gallium(III) phosphide (GaP) was studied in PET-OMAD-S (machine-learned potential), where its bulk modulus B0 equals 78 GPa. In experiments on it, the bulk modulus is 88.7 GPa.

triclinic Al5SbP2As2 [#1] was studied in PET-MAD-S 1.6 (machine-learned potential), where its bulk modulus B0 equals 67 GPa.

monoclinic BiSbSeTe2 [#12] was studied in MACE-MPA-0+D3(BJ) (machine-learned potential), where its bulk modulus B0 equals 34 GPa.

monoclinic Hg3Bi2S2Cl8 [#12] was studied in SevenNet-l3i5+D3(BJ) (machine-learned potential), where its bulk modulus B0 equals 32 GPa.

Within SevenNet-l3i5 (machine-learned potential), tetragonal SiGe3 [#115] is found to have a bulk modulus B0 of 72 GPa.

trigonal In3GaSe2S2 [#156] was studied in PBE+D3(BJ), where its bulk modulus B0 equals 29 GPa.

trigonal TiPBr [#156] was studied in PET-OMat-S+D3(BJ) (machine-learned potential), where its bulk modulus B0 equals 36 GPa.

Within PBEsol, tetragonal Al2PN [#115] is found to have a bulk modulus B0 of 125 GPa.

rhombohedral TiAlO3 [#161] was studied in MACE-MPA-0 (machine-learned potential), where its bulk modulus B0 equals 197 GPa.

Within MACE-MPA-0+D3(BJ) (machine-learned potential), In3GaTeSe3 [P3m1] is found to have a bulk modulus B0 of 28 GPa.

Within MACE-MPA-0 (machine-learned potential), rhombohedral MgZnSn2O6 [#146] is found to have a bulk modulus B0 of 146 GPa.

Within PET-OMat-S (machine-learned potential), rhombohedral Hg2Zn3S5 [#160] is found to have a bulk modulus B0 of 58 GPa.

Within PET-OMAD-S (machine-learned potential), AuSbTe2 [R3m] is found to have a bulk modulus B0 of 65 GPa.

trigonal ScInGa2O6 [#164] was studied in SevenNet-l3i5 (machine-learned potential), where its bulk modulus B0 equals 172 GPa.

spinel Y2ZnSe4 was studied in PET-OMAD-S (machine-learned potential), where its bulk modulus B0 equals 57 GPa.

Within SevenNet-0 (machine-learned potential), In2BiGaO6 [R3] is found to have a bulk modulus B0 of 129 GPa.